DFT results

Task: estimate the PET-OMAD-S (machine-learned potential) result for hexagonal Ag2O (space group P-3m1) (remark: without LO-TO splitting).
Answer: top optical phonon 304 cm⁻¹
In experiments on Ag2O (Pn-3m), the highest zone-centre phonon is 540 cm⁻¹ (powder, 300 K, far-infrared absorption).

Q: What does DFT-PBEsol give for defect chalcopyrite ZnGa2Se4 (space group I-4) (remark: without LO-TO splitting)?
A: The top optical phonon is 254 cm⁻¹.
As measured, it has a highest zone-centre phonon of 259 cm⁻¹ (room-temperature Raman).

Q: What does DFT-PBEsol give for ScAlN2 (space group P4/nmm) (remark: without LO-TO splitting)?
A: The top optical phonon is 771 cm⁻¹.

Task: estimate the DFT-PBEsol result for trigonal BaMg2P2 (space group P-3m1) (remark: without LO-TO splitting).
Answer: top optical phonon 302 cm⁻¹

Task: estimate the DFT-PBE result for α-Sn (space group Fd-3m) (at 4 GPa) (remark: without LO-TO splitting).
Answer: top optical phonon 196 cm⁻¹
In the lab, Sn (diamond cubic (alpha-Sn), Fd-3m) shows a highest zone-centre phonon of 198 cm⁻¹ (film, 300 K, Raman spectroscopy).

Task: estimate the DFT-PBEsol result for tetragonal Sr2ZnN2 (space group I4/mmm) (at 5 GPa) (remark: without LO-TO splitting).
Answer: top optical phonon 689 cm⁻¹

Task: estimate the DFT (LDA) result for hexagonal PdS (space group P6_3/mmc) (at the lattice parameters of NiS) (remark: without LO-TO splitting).
Answer: top optical phonon 391 cm⁻¹
Experimentally, unstrained PdS (tetragonal PdS, P42/m) has a highest zone-centre phonon of 400.1 cm⁻¹ (ceramic, 10 K, Raman scattering).

Q: What does PET-OMAD-S (machine-learned potential) give for B2 ZrRu (remark: without LO-TO splitting)?
A: The top optical phonon is 181 cm⁻¹.

Task: estimate the PET-OMAD-S (machine-learned potential) result for delafossite CuAlO2 (space group R-3m) (at 6 GPa) (remark: without LO-TO splitting).
Answer: top optical phonon 774 cm⁻¹
Experimentally, CuAlO2 (rhombohedral delafossite, R-3m) at ambient pressure has a highest zone-centre phonon of 767.2 cm⁻¹ (Raman spectroscopy).

Task: estimate the PET-OMAD-S (machine-learned potential) result for antiperovskite Sr3PbO (remark: without LO-TO splitting).
Answer: top optical phonon 241 cm⁻¹

Q: What does PBEsol+D3 give for rutile SnO2 (space group P4_2/mnm) (biaxial ε∥ = -1%, (001) plane) (remark: without LO-TO splitting)?
A: The top optical phonon is 752 cm⁻¹.
Experimentally, unstrained SnO2 (rutile, P42/mnm) has a highest zone-centre phonon of 776 cm⁻¹ (B2g Raman).

Task: estimate the MACE-MPA-0 (machine-learned potential) result for cubic LiAlSi (space group F-43m) (biaxial ε∥ = -2%, (110) plane) (remark: without LO-TO splitting).
Answer: top optical phonon 376 cm⁻¹

Q: What does PET-OMAD-S (machine-learned potential) give for NiAsS (space group P213) (remark: without LO-TO splitting)?
A: The top optical phonon is 325 cm⁻¹.

Task: estimate the DFT-PBEsol result for trigonal ordered AlP0.5Sb0.5 (space group P3m1) (at 1 GPa) (remark: without LO-TO splitting).
Answer: top optical phonon 419 cm⁻¹

Q: What does DFT-PBEsol give for tetragonal MoTaW2 (space group P4/mmm) (remark: without LO-TO splitting)?
A: The top optical phonon is 236 cm⁻¹.

Task: estimate the DFT-PBEsol result for hcp Mg (space group P63/mmc) (+0.5% biaxial strain in the (0001) plane) (remark: without LO-TO splitting).
Answer: top optical phonon 254 cm⁻¹
In experiments on unstrained Mg (hcp, P63/mmc), the highest zone-centre phonon is 7.23 THz, or 241 cm⁻¹ (290 K, Γ3+ mode, from force-constant fit to measured phonon data).

Q: What does DFT-PBEsol give for orthorhombic MoB (space group Cmcm) (at the lattice parameters of NbB) (remark: without LO-TO splitting)?
A: The top optical phonon is 604 cm⁻¹.

Task: estimate the DFT-r2SCAN result for rhombohedral InAlNSb (space group R3m) (remark: without LO-TO splitting).
Answer: top optical phonon 682 cm⁻¹

Task: estimate the DFT-PBEsol result for chalcopyrite CuInSe2 (remark: without LO-TO splitting).
Answer: top optical phonon 210 cm⁻¹
In the lab, it shows a highest zone-centre phonon of 212 cm⁻¹ (unpolarised far-infrared reflectivity).

Task: estimate the SevenNet-0 (machine-learned potential) result for tetragonal Hf2Pd (space group I4/mmm) (+1% biaxial strain parallel to (001), zero out-of-plane strain) (remark: without LO-TO splitting).
Answer: top optical phonon 148 cm⁻¹

Q: What does DFT-PBEsol give for orthorhombic In2AlP3 (space group Imm2) (remark: without LO-TO splitting)?
A: The top optical phonon is 418 cm⁻¹.

Q: What does DFT-PBEsol give for perovskite KMgF3 (space group Pm-3m) (remark: without LO-TO splitting)?
A: The top optical phonon is 471 cm⁻¹.
In the lab, it shows a highest zone-centre phonon of 456.7 cm⁻¹ (single crystal, infrared reflectivity at room temperature).

Q: What does DFT-r2SCAN give for trigonal CaAl2Ga2 (space group P-3m1) (remark: without LO-TO splitting)?
A: The top optical phonon is 260 cm⁻¹.

Task: estimate the DFT-PBEsol result for hexagonal Ti2Li (space group P6_3/mmc) (remark: without LO-TO splitting).
Answer: top optical phonon 474 cm⁻¹